First-principles data

We ran HSE06 on GeSn6C (space group #38) and found that its density of states within about 0.2 eV of the Fermi energy is 0.142 states/eV per atom.
We ran PET-OMat-S+D3(BJ) (machine-learned potential) on GeGaPSe (space group P3m1) and found that its elastic constant C44 is 22.27 GPa and its ν_VRH is 0.183.
When C10H18Br2N4O2Sn (space group #2) is calculated with GAM, the conduction-band effective mass is 1.76 m_e.
We ran SevenNet-0 (machine-learned potential) on MgTi3Ir4 (space group #166) and found that its formation energy per atom is -0.81 eV/atom.
We ran PET-OMAD-S (machine-learned potential) on strontium hafnate (space group #63) (+2% uniaxial strain along [100]) and found that its strain energy is 2.045 meV per atom and its σ_uniaxial (tensile > 0) is 1.591 GPa.
When LiLu2NbO6 (space group P21/c) is calculated with GGA-PBEsol, the atomic volume is 11.4 Å³/atom.
We ran r2SCAN+D3(BJ) on Al3B3N5P (space group Cm) and found that its atomic volume is 12.1 Å³/atom.
In experiments on Li2O (Fm-3m) at ambient pressure, the volume is 8.26 Å³/atom (diffraction). We ran r²SCAN on lithium oxide (space group #62) (at 16 GPa) and found that its atomic volume is 6.6 Å³/atom.
When Co3Ga (space group #225) is calculated with LAK, the net magnetization is 1.33 μB per atom.
When 87R-silicon carbide (space group #160) (-0.75% uniaxial strain along [1-100]) is calculated with HSE06, the mean transverse normal strain is 0.112 %.
We ran LDA on La2ScInO6 (space group #14) (remark: doubtful) and found that its orientationally averaged effective hole mass (harmonic average) is 1.333 m_e.
When Sr3Ga (space group P4/mmm) is calculated with GGA-PBEsol, the lowest optical phonon frequency at Γ (imaginary shown as negative) is 52.92 1/cm.